compound  symmetry  system  method  remark  result  measured
Rb₂Cu₂ZrS₄  C2/m  -  DFT (PBEsol)  -  bulk modulus B 50 GPa  -
Ba3HfZrO7  Cmcm  -  r2SCAN meta-GGA  -  ΔH_mix relative to Ba₃Hf₂O₇ (I4/mmm) and Ba₃Zr₂O₇ (I4/mmm) -0.218 meV per atom  -
Cr3Si-type Mo₃Si  -  Ir substitutional on Mo, 1 in 24  r2SCAN+D3(BJ)-ATM  -  ΔE_sub 0.9 eV  -
CaZnPH  P6₃mc  -  r2SCANh  -  calculated max. energy gap near E_F 1.710 eV; calculated highest occupied to lowest unoccupied eigenvalue gap 1.710 eV  -
ScAu₈Ga₂(0 0 1)  C2/m  6.5 Å film  DFT (PBEsol)  -  average nearest-neighbour interatomic distance 2.612 Å; slab thickness between the outermost nuclei 5.125 Å; minimum atomic pair distance r_min 2.493 Å  -
Mg₂Zn₅Hg₃S₆Se₄  C2  -  revPBE0  -  calculated bandgap energy 2.8 eV  -
CaMgYZn  P4mm  -  DFT (PBEsol)  -  lowest zone-centre optic mode frequency (negative when imaginary) 116.3 cm⁻¹  -
Ca₄Cu  P4̄2₁c  -  DFT-LDA  doubtful: it includes the strain energy of another functional's geometry  formation enthalpy 0.1 eV/atom  -
RhCo  I41/amd  (110) surface, 6.4 Å film  DFT (PBEsol)  -  DOS near E_F (about ±0.2 eV) 1.752 states/eV per atom; spin polarization P close to the Fermi level -7.61 %; largest atomic spin magnetic moment 1.931 μ_B  -
Y₈PTe₄Se₃  R3̄m  neutral He in an interstitial position, 32-atom cell  optPBE-vdW  -  DOS near E_F (about ±0.4 eV) 0.426 states/eV per atom  -
TiSn₂S₂Se₄  P3̄m1  Zr substitutional on Ti, 1 in 4  HSE06+D3(BJ)  doubtful: it includes the strain energy of another functional's geometry  ΔE_sub -0.9 eV  -
V₁₈Cu₂NiP₃  P3  -  HSE06 hybrid DFT  doubtful: it includes the strain energy of another functional's geometry  formation enthalpy -0.4 eV/atom  -
Ca₆AuAg(1 0 0)  I4/mmm  10.4 Å film  HSE06 hybrid DFT  -  DOS near E_F (about ±0.2 eV) 0.732 states/eV per atom  -
HfNi₂Si₂  I4/mmm  Bi substitutional on Hf, 1 in 5  r2SCAN meta-GGA  -  ΔE_sub 4.7 eV  -
CuZnOS(112̄0)  P3m1  6.6 Å film  DFT-LDA  -  DOS near E_F (about ±0.2 eV) 0.466 states/eV per atom  -
V₂Ru₃Ir₃  P6̄m2  Cu substitutional on Ir, 1 in 9  HSE06 hybrid DFT  -  DOS near E_F (about ±0.4 eV) 0.680 states/eV per atom  -
Mg₈LaAg₄  I4/mmm  Pb substitutional on Ag, 6.25% Pb  DFT (PBEsol)  -  DOS near E_F (about ±0.4 eV) 0.505 states/eV per atom  -
GeSi₄C₂  Cm  Sn substitutional on Si (site 5 of 8), 1 in 24  BEEF-vdW  -  ΔE_sub 2.0 eV  -
V₃WAl₂C₂  P3m1  Mn substitutional on vanadium (site 3 of 3), 1 in 12  r2SCAN meta-GGA  doubtful  net spin magnetic moment per cell 2.659 μ_B  -
SrCaMgAsSb(1 0 0)  Cmc2₁  4.5 Å film  HLE16  -  electron affinity 2.9 eV  -
ZrNb₂WN₄  P3m1  Mo substitutional on Nb (site 1 of 2), 1 in 8  DFT (PBEsol)  -  ΔE_sub 1.8 eV  -
MnP-type NiSi(0 0 1)  Pnma  5.5 Å film  r2SCAN meta-GGA  -  specific surface energy 2.0 J/m²  -
α-Zr₂N₂S(112̄0)  -  7.2 Å film  WC  -  IP 4.1 eV  -
Ta₅Cr(0 1 0)  Cmmm  13.6 Å film  r2SCAN+rVV10  -  specific surface energy 2.8 J/m²  -
Ca₂Nb₂O₇(1 1 0)  C2/m  5.5 Å film  r2SCAN meta-GGA  -  electron affinity 2.7 eV  -
Pt₂AuTe₃(0001)  P3̄m1  10.2 Å film  HSE06 hybrid DFT  -  calculated bandgap energy 0.0 eV  -
Sn2SbSe4  Fdd2  (100) surface, 3.5 Å film  r2SCAN meta-GGA  -  average nearest-neighbour interatomic distance 2.642 Å; slab thickness between the outermost nuclei 2.910 Å; minimum atomic pair distance r_min 2.555 Å  -
MnNiS4  C2/m  -  rVV10  -  formation enthalpy -0.5 eV/atom  -
MgLa₂Au₃Ga₄  P4̄m2  neutral La vacancy, 30-atom cell  HSE06 hybrid DFT  -  DOS near E_F (about ±0.4 eV) 0.424 states/eV per atom  -
orthorhombic YbF₃(0 1 0)  -  13.5 Å film  DFT (PBEsol)  doubtful  calculated bandgap energy 0.0 eV  -
Mn₅FeCo₆(0 1 0)  Cmmm  17.9 Å film  DFT (PBEsol)  -  DOS near E_F (about ±0.2 eV) 0.979 states/eV per atom; spin polarization P close to the Fermi level 53.72 %; largest atomic spin magnetic moment 3.219 μ_B  -
ZrSiO4  I41/amd  -  DFT (PBEsol)  -  stiffness matrix element C44 103.7 GPa; Voigt-Reuss-Hill Poisson ratio ν_VRH 0.301; aggregate compressional wave velocity V_P 8.759 km s⁻¹; aggregate shear-wave velocity V_S 4.676 km s⁻¹; Debye characteristic temperature from elastic data 700.9 K  C44 113.5 GPa (zircon, 293 K, resonant ultrasound spectroscopy), Poisson's ratio 0.25 (zircon, 298 K), longitudinal speed of sound 8.935 km/s (zircon, single crystal, 298 K, Hill average from single-crystal elastic constants, ultrasonic pulse), transverse speed of sound 4.828 km/s (zircon, single crystal, 298 K, Hill average from single-crystal elastic constants, ultrasonic pulse), Debye temperature 725 K (zircon, from elastic constants set iii)